Simulation summary

Compound & Symmetry & Case & Theory & Remark & Result & expt. \\
\hline
CdZnSe2 & P3m1 & - & PET-OMAD-S (machine-learned potential) & - & cell volume per atom 25.2 A^3/atom & - \\
ScGe2 & Cmcm & +3.6% uniaxial strain along [001], other dimensions held & PET-OMAD-S (machine-learned potential) & without LO-TO splitting & maximum zone-center phonon frequency (no LO-TO splitting) 250 1/cm & - \\
Ca3Nb2O8 & C2/m & - & PBEsol & - & maximum phonon frequency at Γ (simulation cell) 874.8 1/cm & - \\
Gd₃ScO & No. 221 & - & SevenNet-0 (machine-learned potential) & not the ground state & cell volume per atom 23.9 A^3/atom & - \\
TiNb₅ & No. 12 & - & PBEsol & - & lowest Γ-point phonon frequency excluding acoustic modes (imaginary reported as negative) 110.8 1/cm & - \\
MgB₂C₂ & No. 58 & 5 GPa & WC & - & calculated direct band gap 1.702 eV & - \\
Ca₃LaFe₄C₄ & No. 107 & - & optB86b-vdW+U & - & calculated Eg 0.00 eV & - \\
Cd3PBr2Cl & Pm & - & r2SCAN & - & hole effective mass (harmonic mean over directions) 0.372 m0; G_VRH 6.25 GPa; Hill-averaged Young's modulus 16.65 GPa; Voigt-Reuss-Hill Poisson ratio ν_VRH 0.333; polycrystalline P-wave velocity 2.478 km s⁻¹ & - \\
Y₂AlInO₆ & No. 8 & -2% (100) biaxial strain & HSE06 & - & lowest Γ-point phonon frequency excluding acoustic modes (imaginary reported as negative) 90.33 1/cm & - \\
cubic BaFeO3 & Pm-3m & +2.4% biaxial strain in the (111) plane & HISS & - & calculated Eg 0.00 eV & - \\
ordered AlP₀.₇₅As₀.₂₅ & No. 38 & - & GFN1-xTB (tight binding) & - & cell volume per atom 21.4 A^3/atom & - \\
LaFe₂Ge₂ & No. 139 & - & r2SCAN+SOC & - & N(E) within ~0.2 eV of EF 0.691 states/eV per atom & - \\
BaSr₂S₃ & No. 71 & - & HSE06 & - & calculated direct band gap 2.619 eV & - \\
SrCaAu₂Ga₂ & No. 164 & - & MACE-MPA-0 (machine-learned potential) & - & lowest Γ-point phonon frequency excluding acoustic modes (imaginary reported as negative) 48.44 1/cm & - \\
ZnSiO₃ (zinc metasilicate) & No. 221 & - & LDA & - & Voigt-Reuss-Hill Poisson ratio ν_VRH 0.301; polycrystalline P-wave velocity 8.831 km s⁻¹; aggregate shear-wave velocity VS 4.707 km s⁻¹; Debye characteristic temperature from elastic data 768.7 K & - \\
Lu2Ru3Pt & R-3m & on the lattice of La2Ru3Pt & HSE06 & - & calculated Eg 0.00 eV & - \\
HfMoGe & No. 62 & +0.5% axial strain in the [010] direction & r2SCAN+D3(BJ) & - & N(E) within ~0.4 eV of EF 0.410 states/eV per atom; ΔE vs. the undeformed cell 0.177 meV/atom; axial stress under uniaxial loading (tensile positive) 0.745 GPa & - \\
open-framework elemental silicon (Si24) & - & +1.6% axial strain in the [010] direction & spline MEAM (force field) & without LO-TO splitting & maximum zone-center phonon frequency (no LO-TO splitting) 567 1/cm & unstrained Si (Fd-3m): highest zone-centre phonon 520 cm⁻¹ (Raman scattering) \\
LiClF₆ & No. 148 & - & HSE06 & doubtful: it relaxed to a cell whose proportions differ from the given one's by over 8% & lowest Γ-point phonon frequency excluding acoustic modes (imaginary reported as negative) -212.9 1/cm & - \\
PtRhAl₂ & No. 139 & - & PBEsol & - & bulk resistivity × MFP, directional mean 11.23 10⁻¹⁶ Ω m²; basal-plane ρλ 17.83 10⁻¹⁶ Ω m²; ρ0 × λ (∥ c) 6.457 10⁻¹⁶ Ω m²; Voigt-Reuss-Hill Poisson ratio ν_VRH 0.318; polycrystalline P-wave velocity 5.522 km s⁻¹; aggregate shear-wave velocity VS 2.855 km s⁻¹ & - \\
wurtzite indium(III) antimonide & No. 186 & - & PBEsol & - & lowest Γ-point phonon frequency excluding acoustic modes (imaginary reported as negative) 27.87 1/cm & - \\
La₂TiInO₆ & No. 148 & - & HSE06 & - & cell volume per atom 13.2 A^3/atom & - \\
monoclinic zirconium(IV) molybdate & No. 15 & -2.4% axial strain in the [010] direction & r2SCAN & - & length of lattice vector a 11.62 Å; length of lattice vector b 7.729 Å; cell parameter along the c axis 7.483 Å; calculated density 4.803 g cm⁻³; average nearest-neighbor distance 1.827 Å; minimum first-shell distance around Mo 1.684 Å & ZrMo2O8 (C2/c): a = 11.433, b = 7.935, c = 7.46 Å (single crystal, single-crystal diffraction, on the paper's own axes); unstrained ZrMo2O8 (monoclinic, C2/c): density 4.771 g/cm³ (powder, X-ray density, X-ray diffraction) \\
VMoGe₄ & No. 12 & - & BEEF-vdW & - & cell volume per atom 15.2 A^3/atom & - \\